First-principles data

Within BEEF-vdW, PdNiGe2 (P21/m, No. 11) (6 GPa) is found to have a calculated band gap of 0.00 eV.
Within AK13, Ga2AlB2As5 (Cm, No. 8) (remark: doubtful) is found to have a mean electron mass of 0.28 electron masses.
PdNi2AgIn6 (Pm) was studied in SevenNet-0 (machine-learned potential), where its lowest optical phonon at the zone centre (negative if imaginary) equals 33.62 cm⁻¹.
Within HSE06, Na2CuF4 (P21/c) is found to have a net moment of 0.14 μB per atom.
Fe2Ru9Cu (P4/mmm) (-1.5% biaxial strain in the (001) plane) was studied in v2-sregTM, where its net moment equals 0.10 μB per atom.
Within PBEsol, cubic perovskite potassium nickel trifluoride ((001)-plane biaxial strain: +0.75%) (remark: doubtful) is found to have a hole mass (harmonic mean over directions) of 7.928 m_e.
CaFeNiSi2 (C2, No. 5) was studied in r²SCAN, where its density equals 4.652 g/cm³, its mean distance to the nearest neighbour equals 2.406 Å, its lattice constant a equals 5.558 Å, its lattice constant b equals 16.50 Å, its lattice constant c equals 5.652 Å and its β of the conventional cell equals 119.4 °.
Within LDA, Ca4AgO5 (I4/m) is found to have a density of states within about 0.2 eV of the Fermi level of 0.490 states/eV per atom.
Zn4AlGaO7 (P63/mmc) (+3% biaxial strain in the (0001) plane) was studied in r²SCAN, where its lattice constant a equals 3.260 Å, its lattice constant c equals 32.27 Å, its density equals 5.258 g/cm³, its mean distance to the nearest neighbour equals 1.968 Å, its shortest distance from Zn to its first shell of neighbours equals 1.970 Å and its longest distance from Zn to its first shell of neighbours equals 1.987 Å.
ZrSi2 (Cmcm) (+1.5% uniaxial strain along [100]) was studied in MVS, where its reflectance at 589 nm equals 52.12 %, its refractive index at 589 nm equals 4.054, its extinction coefficient at 589 nm equals 2.886, its refractive index at 193 nm equals 1.919 and its extinction coefficient at 193 nm equals 2.782. As measured, unstrained ZrSi2 (Cmcm) has a refractive index of 3.544.
Hf3Pt (Pm-3n, No. 223) was studied in r²SCAN+rVV10, where its calculated band gap equals 0.00 eV.
Within PBEsol+SOC, MoMnIrGe (F-43m, No. 216) (remark: doubtful) is found to have a net moment of 0.53 μB per atom.
Within PBEsol, cadmium metavanadate (Amm2, No. 38) is found to have an energy of formation of -1.99 eV per atom.
Within PET-MAD-S 1.6 (machine-learned potential), SnGeCSi5 (P222, No. 16) (ε_[001] = -1.5%, uniaxial) is found to have a volume of 18.8 Å³ per atom.
Within HSE06, t-hafnium oxide (ε_[110] = -0.8%, uniaxial) is found to have a volume of 10.8 Å³ per atom. In the lab, unstrained HfO2 (P21/c) shows a volume of 11.53 Å³/atom (diffraction).
Within HSE06, Ti2PtNiSi2 (R3m) (+1.2% uniaxial strain along [11-20]) is found to have a calculated smallest direct gap of 1.770 eV and a median energy of the optical transitions of 3.483 eV.
Within AM05, Ba2RhPdSn4 (Amm2, No. 38) ((100)-plane biaxial strain: +3%) (remark: doubtful: the k-mesh, or the interpolation on it, may be too coarse) is found to have a density of states within about 0.2 eV of the Fermi level of 0.483 states/eV per atom.
Sc3C2 (R-3m) was studied in PBEsol, where its volume equals 16.2 Å³ per atom.
Au7Cu (I4/mmm, No. 139) was studied in r²SCAN, where its lattice constant a equals 4.071 Å, its lattice constant c equals 16.27 Å, its density equals 17.76 g/cm³ and its mean distance to the nearest neighbour equals 2.836 Å.
Within MACE-MPA-0 (machine-learned potential), MoIr2Co (Amm2) is found to have an energy of formation of -0.22 eV per atom.
CrFe5Al2 (I4/mmm, No. 139) was studied in PBEsol+DMFT, where its largest lasting moment of a d shell in the paramagnet equals 1.926 μB and its largest instantaneous moment of a d shell equals 2.386 μB.
C4H4As8 (P21/c, No. 14) was studied in HSE06+D3(BJ) (remark: doubtful), where its calculated smallest direct gap equals 0.997 eV.
ScAuSn (Pnma, No. 62) was studied in AM05, where its density of states within about 0.4 eV of the Fermi level equals 0.596 states/eV per atom.
Within PBEsol, RuCoAl2 (P4/mmm, No. 123) is found to have a density of 7.206 g/cm³, a mean distance to the nearest neighbour of 2.521 Å, a lattice constant a of 4.091 Å, a lattice constant c of 2.945 Å and a mean distance from the Ru site to its 8 nearest neighbours of 2.521 Å.